Calculations on U2Rh2Sn in P4/mbm (+1.5% biaxial strain in the (001) plane) with PBEsol yield a spin polarisation near the Fermi level of 61.41 %, a highest spin moment of any atom of 1.082 Bohr magnetons, a total energy per atom referenced to zero strain of 3.899 meV atom⁻¹ and an average in-plane stress (tensile positive) of 2.113 GPa. Experimentally, U2Rh2Sn (P4/mbm) has an ordered moment of 0.53 μB (for U, at 1.9 K, by neutron diffraction, on a single crystal). Calculations on tetragonal MnFe3Pd in I4mm with PBEsol yield a spin polarisation near the Fermi level of -2.96 % and a highest spin moment of any atom of 3.181 Bohr magnetons. With r2SCAN, we obtain for trigonal Na3Ag3Zn2NiO6 in P31m a spin polarisation near the Fermi level of -46.98 % and a highest spin moment of any atom of 1.818 Bohr magnetons. Calculations on Ag2CoAl3 in P3m1 with WC yield a spin polarisation near the Fermi level of -37.08 % and a highest spin moment of any atom of 0.982 Bohr magnetons. With r2SCAN+rVV10, we obtain for L12 CoNi3 in Pm-3m a spin polarisation near the Fermi level of -81.38 % and a highest spin moment of any atom of 1.992 Bohr magnetons. Experimentally, CoNi3 (alloy, Fm-3m) has an ordered moment of 1.9 μB (for Co, neutron diffuse scattering). Calculations on trigonal ordered TiS0.75Se0.25Te in P3m1 (on the lattice of Mo4S3SeTe4) with rev-vdW-DF2 yield a spin polarisation near the Fermi level of 2.31 % and a highest spin moment of any atom of 0.136 Bohr magnetons. With mBEEF, we obtain for orthorhombic VO2 in Cmcm (+2.25% biaxial strain in the (001) plane) (remark: doubtful: the result may owe much to the strain of another method's geometry) a spin polarisation near the Fermi level of 99.97 %. Calculations on HfVTi3S10 in P3m1 with rev-vdW-DF2 yield a spin polarisation near the Fermi level of 28.99 % and a highest spin moment of any atom of 1.047 Bohr magnetons.